DFT results

Ti₂TaMo (space group No. 123) by MACE-MPA-0 (machine-learned potential) (remark: without LO-TO splitting) => top zone-centre optical mode 241 1/cm
PdTa₂Se₆ (space group No. 12) by r²SCAN+D3(BJ) => theoretical density 7.873 g cm⁻³, mean distance to the closest neighbouring atom 2.549 angstrom, lattice constant a 13.48 angstrom, unit cell dimension b 3.548 angstrom, lattice parameter c 8.642 angstrom, β angle of the conventional unit cell 106.0 degrees; vs experiment: a = 12.418, b = 3.369, c = 10.395 Å (layered monoclinic, single crystal, 100 K, synchrotron single-crystal XRD, on the paper's own axes)
KLaSe₂ (space group No. 166) by evGW0@r²SCAN => theoretical min. direct gap 4.188 eV
RbPbRhF₆ (space group No. 216) by GLLB-SC (remark: doubtful: the differences between the cells may be largely numerical noise or rounding) => hole effective mass (harmonic mean over directions) 3.701 mₑ
Ba₂CdN₂ (space group No. 139) by PBEsol => theoretical min. direct gap 0.359 eV
YFe₂Ge₂ (space group No. 139) by PBEsol => V/N 15.5 Å³/atom
Zr₂S (space group No. 194), under 10 GPa pressure by OFR2 => DOS near EF (about ±0.2 eV) 0.422 states/eV per atom
LaCuSeSO₈ (space group No. 156) by r2SCAN => theoretical density 4.302 g cm⁻³, mean distance to the closest neighbouring atom 1.696 angstrom, lattice constant a 5.329 angstrom, lattice parameter c 6.930 angstrom, mean distance d_avg of the 6 nearest atoms from the Cu site 2.169 angstrom